DFT results

tetragonal Rb2NiF4 (I4/mmm) by DD-RSH-CAM -> calculated E_LUMO − E_HOMO 10.43 eV, maximum local spin moment 1.873 μ_B
triclinic In5AlPSb5 (P1), Cd-for-In substitution (site 2 of 5), 1/20 substitution by OFR2 -> calculated E_LUMO − E_HOMO 0.000 eV
Nb2AsP (P1), Mo substituting for Nb (site 1 of 4), 1 in 12 by DFT-r2SCAN -> calculated E_LUMO − E_HOMO 0.000 eV
monoclinic Mg3HfTi2N6 (C2/m), Si-for-N substitution (site 2 of 2), 1/18 substitution by DFT-HSE06 -> calculated E_LUMO − E_HOMO 0.360 eV, total spin magnetic moment of the cell 1 μ_B, maximum local spin moment 0.240 μ_B
ZnBi2F12, O-for-F substitution (site 2 of 6) in a sheet, 2.78% O doping by DFT-HSE06 -> calculated E_LUMO − E_HOMO 3.883 eV, total spin magnetic moment of the cell 1 μ_B, maximum local spin moment 0.919 μ_B
trigonal Cs3H2Br (P-3m1), Ba-for-Cs substitution (next to 6 H), 1/12 substitution by DFT-HSE06 -> calculated E_LUMO − E_HOMO 0.000 eV
Al6P2As3Sb (Pmm2), neutral P vacancy (site 2 of 2), 24-atom cell by DFT-PBEsol -> calculated E_LUMO − E_HOMO 0.000 eV
VPt3S2Se6, free-standing 2D crystal by WC -> calculated E_LUMO − E_HOMO 0.066 eV
AlNbO4 (F-43m), P substituting for O, 1 in 16 by DSH -> calculated E_LUMO − E_HOMO 4.822 eV, total spin magnetic moment of the cell 1 μ_B
trigonal InAl4BAs6 (P3m1) by r2SCAN+rVV10 -> calculated E_LUMO − E_HOMO 0.000 eV
chalcopyrite CuInSe2 (I-42d), Re-for-In substitution, 1/8 substitution by BEEF-vdW -> calculated E_LUMO − E_HOMO 0.000 eV
laitakarite (Bi4Se3), Ag-for-Bi substitution (6-fold site), 6.25% Ag doping by HSE06+D3(BJ) -> calculated E_LUMO − E_HOMO 0.000 eV
monoclinic H6AlO4Br (C2/c), S-for-Br substitution, 1/4 substitution by DD-r2SCANH -> calculated E_LUMO − E_HOMO 4.875 eV, total spin magnetic moment of the cell 1 μ_B, maximum local spin moment 0.529 μ_B
kesterite Cu2ZnGeTe4, Ti-for-Cu substitution (site 2 of 2), 1/8 substitution by optPBE-vdW -> calculated E_LUMO − E_HOMO 0.000 eV
Hf3SnO8 (P2), V substituting for Hf (site 1 of 3), 1 in 6 by DD-RSH-CAM -> calculated E_LUMO − E_HOMO 5.425 eV, total spin magnetic moment of the cell 1 μ_B, maximum local spin moment 0.880 μ_B
rhombohedral K2SrSnBr6 (R3), neutral Br vacancy (site 1 of 2), 30-atom simulation cell by DD-PBE0 -> calculated E_LUMO − E_HOMO 2.690 eV, total spin magnetic moment of the cell 1 μ_B, maximum local spin moment 0.389 μ_B
cubic Mg2Si (Fm-3m) by DFT (LDA) -> calculated E_LUMO − E_HOMO 0.113 eV, calculated max. energy gap near EF 0.267 eV; vs lab value: band gap 0.77 eV (extrapolated to 0 K)
monoclinic OsClBr3 (Cc), Fe-for-Os substitution, 1/6 substitution by r2SCAN+rVV10 -> calculated E_LUMO − E_HOMO 0.070 eV
monoclinic In4P2AsSb (Cm) by DFT-HSE06 -> calculated E_LUMO − E_HOMO 0.000 eV
cubic Ba2InSbO6 (Fm-3m), Hg-for-In substitution, 1/4 substitution by DFT-HSE06 -> calculated E_LUMO − E_HOMO 0.000 eV
rhombohedral CdHg3S2Te2 (R3m), As-for-S substitution (site 2 of 2), 25% As doping by DFT-HSE06 -> calculated E_LUMO − E_HOMO 0.000 eV
orthorhombic V3O7 (Pmmn), neutral O vacancy (site 1 of 3), 40-atom simulation cell by HISS -> calculated E_LUMO − E_HOMO 1.213 eV, total spin magnetic moment of the cell 6 μ_B, maximum local spin moment 1.439 μ_B
trigonal Ga2Al4AsSb5 (P3m1), neutral Sb vacancy (site 2 of 5), 36-atom simulation cell by TASK -> calculated E_LUMO − E_HOMO 0.000 eV
Li4NpO5 (I4/m) by HISS -> calculated E_LUMO − E_HOMO 4.739 eV, maximum local spin moment 0.992 μ_B